{"compound": "TaNbN2", "space_group": "Cmc21", "system": "Hf_Ta, site fraction 1/8", "method": "r2SCAN meta-GGA", "remark": "doubtful", "substitution energy [eV]": -0.22}
{"compound": "TaNbAl6", "space_group": "Cmmm", "system": "Nb_Ta^{0}, periodic cell with 32 atoms", "method": "AM05", "density of states within about 0.4 eV of the Fermi level [states/eV per atom]": 0.166}
{"compound": "HfN", "space_group": "P63/mmc", "system": "(10-10) surface, 10.8 Å film", "method": "rev-vdW-DF2", "density of states within about 0.2 eV of the Fermi level [states/eV per atom]": 0.382}
{"compound": "Ni2GeSi", "space_group": "Pmc21", "method": "DFT (PBEsol)", "remark": "doubtful: it includes the strain energy of another functional's geometry", "formation energy [eV per atom]": -0.46}
{"compound": "zuktamrurite (iron diphosphide)", "system": "(010) surface, 11.3 Å thick layer", "method": "r2SCAN+rVV10", "remark": "doubtful", "electron affinity [eV]": 5.17}
{"compound": "zinc telluride (ZnTe)", "space_group": "F-43m", "system": "(110) surface, 13.1 Å thick layer", "method": "DFT (PBE)", "surface energy [J/m²]": 0.24, "measured": "surface energy 0.56 J/m² ((110) face, fracture energy, fracture experiments)"}
{"compound": "α-quartz GeO2", "space_group": "P3221", "method": "BLYP", "electron effective mass [electron masses]": 0.41}
{"compound": "In3Ga5N8", "space_group": "P3m1", "system": "Mn substituting for Ga (site 3 of 5), 1 in 15", "method": "r2SCAN meta-GGA", "remark": "doubtful: the moment doesn't fit the electron count, so bands are partly filled on this k-mesh", "net spin moment of the cell [μB]": 3.873, "largest spin moment on one atom [μB]": 3.588}
{"compound": "gallium monosulfide (GaS)", "space_group": "P63mc", "system": "freestanding sheet, 1 layer thick", "method": "HSE06@PBE", "theoretical band gap [eV]": 3.32, "measured": "GaS (beta-GaS, hexagonal layered, P63/mmc): band gap 2.44 eV (few layers, 10.3 nm, spectroscopic imaging ellipsometry)"}
{"compound": "Ru2PtNi", "space_group": "P4mm", "system": "(110) surface, 7.6 Å film", "method": "r2SCAN meta-GGA", "remark": "doubtful: it includes the strain energy of another functional's geometry", "surface energy [J/m²]": 2.68}
{"compound": "In2SeS", "space_group": "R3m", "method": "rev-vdW-DF2", "theoretical widest gap near the Fermi level [eV]": 0.362, "theoretical gap between filled and empty levels [eV]": 0.362}
{"compound": "Ta3Te5S", "system": "freestanding sheet", "method": "DFT (PBEsol)", "remark": "doubtful: the cell and its end members may not have kept one structure", "energy of mixing from TaS2 and TaTe2 as such sheets [meV/atom]": 8.339}
{"compound": "MgHg2 (110)", "space_group": "I4/mmm", "system": "11.1 Å thick layer", "method": "DFT (PBE)", "mean distance to the nearest neighbour [Å]": 2.976, "distance between the film's outermost nuclei [Å]": 8.732, "shortest distance between two atoms [Å]": 2.968}
{"compound": "HfSnO4", "space_group": "C2/m", "method": "MACE-MPA-0 (machine-learned potential)", "formation energy [eV per atom]": -2.71}
{"compound": "theta-aluminum(III) oxide (001)", "system": "22.0 Å thick layer", "method": "DFT (PBE)", "surface energy [J/m²]": 1.42, "measured": "Al2O3 (phase not stated): mean surface energy 0.905 J/m² (polycrystal)"}
{"compound": "In2Ga2Al3Sb7", "space_group": "Cm", "system": "V_In^{0} (site 1 of 2), periodic cell with 42 atoms", "method": "r2SCAN meta-GGA", "net spin moment of the cell [μB]": 0.925, "largest spin moment on one atom [μB]": 0.173}
{"compound": "CsRb3K2Br6", "space_group": "Cmmm", "method": "DFT (PBE)", "volume [Å³ per atom]": 36.7}
{"compound": "Sr2HfGeO6", "space_group": "Fm-3m", "method": "DFT (PBEsol)", "lattice constant a [Å]": 7.878, "density [g/cm³]": 7.095, "mean distance to the nearest neighbour [Å]": 2.089, "mean distance from Sr to its 12 nearest neighbours [Å]": 2.786}
{"compound": "Ti2ZrTaGe4Si4", "space_group": "C222", "method": "optB88-vdW", "density of states within about 0.4 eV of the Fermi level [states/eV per atom]": 0.321, "energy of mixing from TiTaGe2Si2 and TiZrGe2Si2 in the F222 structure [meV/atom]": -4.237}
{"compound": "zirconium(IV) oxide (ZrO2)", "space_group": "Pca21", "method": "HSE06@PBE", "theoretical band gap [eV]": 5.82, "measured": "ZrO2 (phase not stated): band gap 5.8 eV (indirect)"}
{"compound": "BiSbSeTe2", "system": "freestanding sheet", "method": "HSE06 hybrid DFT", "ionization energy [eV]": 5.52}
{"compound": "GeSi3C3Sn", "space_group": "R3m", "method": "DFT (PBEsol)", "lattice constant a [Å]": 3.340, "lattice constant c [Å]": 34.32, "density [g/cm³]": 4.683, "mean distance to the nearest neighbour [Å]": 1.955, "shortest distance between two atoms [Å]": 1.862}
{"compound": "cubic YSn3 (111)", "system": "5.4 Å thick layer", "method": "PW91", "work function [eV]": 3.99}
{"compound": "CsCuO", "space_group": "Cmcm", "system": "(100) surface, 11.8 Å film", "method": "DFT (PBEsol)", "theoretical band gap [eV]": 0.82}
{"compound": "hexagonal lanthanum sesquioxide (0001)", "system": "12.1 Å thick layer", "method": "PBE+D3", "ionization energy [eV]": 5.48}
{"compound": "SrMgHfTiO6", "space_group": "Pmmm", "method": "MACE-MPA-0 (machine-learned potential)", "volume [Å³ per atom]": 12.8}
{"compound": "Na2LiGaAs2", "space_group": "Cmce", "system": "Sn_As (site 1 of 2), site fraction 1/8", "method": "DFT (PBE)", "substitution energy [eV]": 1.65}
{"compound": "Nb2CN (11-20)", "space_group": "P3m1", "system": "6.6 Å thick layer", "method": "DFT (PBE)", "work function [eV]": 3.75}
{"compound": "24R-carborundum", "system": "As_C (site 3 of 8), doped with 4.17% arsenic", "method": "r2SCAN meta-GGA", "theoretical widest gap near the Fermi level [eV]": 1.668, "theoretical gap between filled and empty levels [eV]": 0.000, "measured": "undoped SiC (24R, R3m): band gap 2.73 eV (indirect, exciton energy gap, free-exciton binding energy not added, low temperature, optical absorption and luminescence)"}
{"compound": "RhNiAl2", "space_group": "P4/mmm", "system": "(110) surface, 4.1 Å film", "method": "DFT (PBEsol)", "surface energy [J/m²]": 1.97}
{"compound": "Ge3Si4", "space_group": "Cm", "system": "V_Si^{0} (site 5 of 8), supercell of 42 atoms, under silicon-rich conditions", "method": "RPBE", "remark": "doubtful: it includes the strain energy of another functional's geometry", "formation energy [eV]": 2.38}
{"compound": "Ti2PbBiO6", "space_group": "R3", "system": "freestanding sheet, 2 monolayers", "method": "r2SCAN meta-GGA", "remark": "doubtful", "work function [eV]": 2.72}